- In2Si2P3Br3, two-dimensional crystal: GW (G0W0@r²SCAN) calculated band gap Eg 3.2 eV
- TiPt3Cu2 (No. 65): r2SCAN formation energy -0.6 eV per atom
- BeZrIrAl (No. 216): r2SCAN harmonic mean of the directional hole effective masses 0.469 m_e, Hill-averaged shear modulus GH 58.33 GPa, Young's modulus E in the Hill approximation 157.6 GPa, stiffness matrix element C11 218.3 GPa, stiffness matrix element C12 154.6 GPa
- AuIn4 (No. 88): PBEsol volume 24 Å3/atom
- Fe4CoMn3 (No. 123): PET-OMat-S (machine-learned potential) (remark: without LO-TO splitting) highest-frequency Γ mode without LO–TO splitting 269 cm-1
- La5ScSb6 (C2/m): PBEsol density of states within about 0.4 eV of the Fermi energy 0.225 states/eV per atom
- silver bismuth telluride (AgBiTe2) (No. 122): PBEsol+D3 harmonic mean of the directional hole effective masses 0.575 m_e
- MgAu2Ga (No. 225): PBEsol (remark: without LO-TO splitting) highest-frequency Γ mode without LO–TO splitting 237 cm-1
- PdNiIn2Bi (No. 156): WC (remark: doubtful: it includes the strain energy of another functional's geometry) formation energy -0.2 eV per atom
- antimony pentoxide (Sb2O5) (No. 15): PBEsol volume 12 Å3/atom; vs observed: volume = 11.37 Å³/atom (diffraction)
- TaNbSe (P4mm): MS2 density of states within about 0.2 eV of the Fermi energy 0.596 states/eV per atom
- Ni2Au2In3Sn (No. 25): AM05 (remark: doubtful: it includes the strain energy of another functional's geometry) formation energy -0.1 eV per atom
- thallium nitrite (TlNO2) (No. 152), -2.4% equibiaxial strain in (0001): optB88-vdW calculated smallest valence-to-conduction band gap at the same k-point 1.675 eV
- In4Te2SeS (No. 160): PET-OMat-S+D3(BJ) (machine-learned potential) (remark: without LO-TO splitting) highest-frequency Γ mode without LO–TO splitting 228 cm-1
- PtPdSi2 (No. 11): LDA (remark: doubtful: it includes the strain energy of another functional's geometry) formation energy -0.7 eV per atom
- IrCoAl2 (No. 123): r2SCAN mass density 10.19 g/cm^3, average distance from each atom to its closest neighbor 2.503 Å, cell parameter a 2.930 Å, c-axis lattice parameter 5.791 Å, mean distance d_avg of the 14 nearest atoms from the Al site 2.696 Å
- Ga2Al4P3Sb3 (Pmm2): r2SCAN calculated smallest valence-to-conduction band gap at the same k-point 0.787 eV
- C4H6N4O3S2 (No. 2), -1.5% biaxial strain in (100), no Poisson relaxation: LDA (remark: doubtful) electron effective mass m* 3.12 m_e
- NiRu7 (No. 187), -0.5% equibiaxial strain in (10-10): r2SCAN R at 589 nm 70.15 %, refractive index at 589 nm 4.875, extinction coefficient κ (λ = 589 nm) 5.550, refractive index at 193 nm 0.778, extinction coefficient κ (λ = 193 nm) 2.679
- BaNiS2O8 (No. 148): LDA formation energy -2.0 eV per atom
- Sc6CrIr5 (No. 71), pressure: 6 GPa: MVS density of states within about 0.4 eV of the Fermi energy 0.224 states/eV per atom, spin polarization around the Fermi energy 19.69 %, largest atomic spin magnetic moment 3.608 μ_B
- dibarium ferrite (Ba2Fe2O5) (No. 123): HSE06 (remark: not the ground state; doubtful: it includes the strain energy of another functional's geometry) formation energy -2.2 eV per atom
- Fe2CoNi4 (No. 44): r2SCAN formation energy -0.1 eV per atom
- CaV2S4 (No. 62): r2SCAN mass density 3.505 g/cm^3, average distance from each atom to its closest neighbor 2.480 Å, cell parameter a 11.15 Å, b-axis lattice constant 3.558 Å, c-axis lattice parameter 12.91 Å, mean distance d_avg of the 3 nearest atoms from the S site 2.447 Å